1. Ba2ZnAl (space group Imm2, #44): r2SCAN formation energy from the elements -0.2 eV per atom
2. RbSc5Te8 (space group C2/m, #12): MACE-MPA-0+D3(BJ) (machine-learned potential) volume 30 Å^3/atom
3. Zn3Sn3S4Se2 (space group C2/m, #12): PET-MAD-S 1.6 (machine-learned potential) formation energy from the elements -0.5 eV per atom
4. Sc3InN4 (space group Pm-3m, #221), (001) in-plane biaxial strain of +1%: LDA ΔE vs. the undeformed cell 3.000 meV atom⁻¹, mean in-plane stress σ_∥ (positive = tensile) 4.149 GPa
5. C2I4 (space group P21/c), at 2 GPa: r²SCAN+D3(BJ) electron effective mass 0.85 m_0
6. AcAuTeO6 (space group P312, #149): r2SCAN ρ_calc 7.853 g cm⁻³, average nearest-neighbor distance 2.028 Å, cell parameter a 5.484 Å, c lattice constant 5.259 Å, mean Au-site bond distance (CN = 6) 2.200 Å
7. C15 NpNi2: PBEsol ρ_calc 14.20 g cm⁻³, average nearest-neighbor distance 2.588 Å, cell parameter a 6.922 Å, mean Ni-site bond distance (CN = 6) 2.447 Å [lab value: a = 7.098 Å (powder diffraction)]
8. RuPt2CoGe2 (space group P-6m2, #187): PBEsol DOS near E_F (about ±0.2 eV) 0.831 states/eV per atom
9. IrCoNiSi6 (space group Imm2, #44): r2SCAN DOS near E_F (about ±0.2 eV) 0.235 states/eV per atom
10. LaZnAlGaSn (space group P4mm, #99): PBEsol DOS near E_F (about ±0.4 eV) 0.475 states/eV per atom
11. Ag2Cu5 (space group I4/mmm, #139), Immm starting geometry: PBEsol DOS near E_F (about ±0.2 eV) 0.297 states/eV per atom, total-energy difference E − E_I4/mmm 0.54 meV atom⁻¹
12. Au2ZnGeS4 (space group Pmn2_1, #31): r²SCAN-L calculated band gap 1.1 eV
13. Sc5Bi4S (space group I4/mmm, #139): HSE06 formation energy from the elements -1.0 eV per atom
14. alpha-MoB2 (space group P6/mmm): r2SCAN volume 9 Å^3/atom [lab value: volume = 8.14 Å³/atom (diffraction)]
15. NaMgYI6 (space group P312, #149): SevenNet-l3i5+D3(BJ) (machine-learned potential) (remark: without LO-TO splitting) highest-frequency Γ mode without LO–TO splitting 192 cm-1
16. C8H9NTe (space group P-1, #2): r²SCAN+rVV10 (remark: doubtful: it includes the strain energy of another functional's geometry) formation energy from the elements 0.0 eV per atom
17. Sc4SbTe4 (space group C2/m, #12): r2SCAN distance from tellurium to the closest atom in its first coordination shell 2.902 Å, longest Te bond length in the first coordination shell 2.972 Å
18. Zr7Te (space group Fm-3m, #225): RPA@r²SCAN formation energy from the elements -0.2 eV per atom
19. CsSrSb (space group P63/mmc): HSE06 calculated band gap 1.0 eV
20. TiPt2Al (space group P4/mmm, #123): HSE12 (remark: without LO-TO splitting) highest-frequency Γ mode without LO–TO splitting 371 cm-1
21. Fe4Co2SiGe (space group P-4m2, #115), [001], [100] shear strain component = +2.25%: PBEsol DOS near E_F (about ±0.2 eV) 0.438 states/eV per atom, spin polarization around the Fermi energy 38.25 %, largest local magnetic moment (spin contribution) 2.640 μB, ΔE vs. the undeformed cell 2.512 meV atom⁻¹, shear stress σ_s 3.318 GPa
22. TiTaRe2Mo2 (space group Imm2, #44), at 5 gigapascals: LDA DOS near E_F (about ±0.2 eV) 1.121 states/eV per atom
23. Ni2GaSnAl (space group Cm, #8): r2SCAN DOS near E_F (about ±0.4 eV) 0.236 states/eV per atom, configurational energy (P2/m ordering taken as zero) -13.46 meV atom⁻¹
24. CrPt3Se8 (space group C2/m): r²SCAN+rVV10 volume 21 Å^3/atom
25. Cd2HgS2Te (space group Cm, #8): PET-MAD-S 1.6 (machine-learned potential) bulk modulus B_0 49 GPa
26. WTiS2Se2 (space group P-6m2, #187), (0001) biaxial strain, ε_∥ = +2.4%, ε_⊥ = 0: rev-vdW-DF2 ΔE vs. the undeformed cell 14.19 meV atom⁻¹, mean in-plane stress σ_∥ (positive = tensile) 4.703 GPa
27. InGa3BBi5 (space group R3m, #160): PET-MAD-S 1.6 (machine-learned potential) C44 23.56 GPa, Poisson's ratio ν_H in the Hill approximation 0.262, aggregate compressional wave velocity V_P 3.214 km s⁻¹, v_t (polycrystal) 1.826 km s⁻¹, Θ_D (elastic) 192.4 K
28. ReSSe (space group P3m1, #156): LDA (remark: doubtful: it relaxed to a cell whose proportions differ from the given one's by over 8%) volume 18 Å^3/atom
29. C10H6Se2 (space group P-1, #2): rVV10 hole effective mass (harmonic mean over directions) 1.926 m_0
30. CaSrTi2O6 (space group I-42m, #121), at 4 gigapascals: PBEsol calculated minimum direct band gap 2.343 eV
31. HfTiAs (space group P-62m, #189): PET-OMAD-S (machine-learned potential) C44 80.77 GPa, Poisson's ratio ν_H in the Hill approximation 0.275, aggregate compressional wave velocity V_P 4.655 km s⁻¹, v_t (polycrystal) 2.593 km s⁻¹, Θ_D (elastic) 334.8 K
32. Cu2TeI6 (space group R-3, #148): optB88-vdW bulk modulus B_0 16 GPa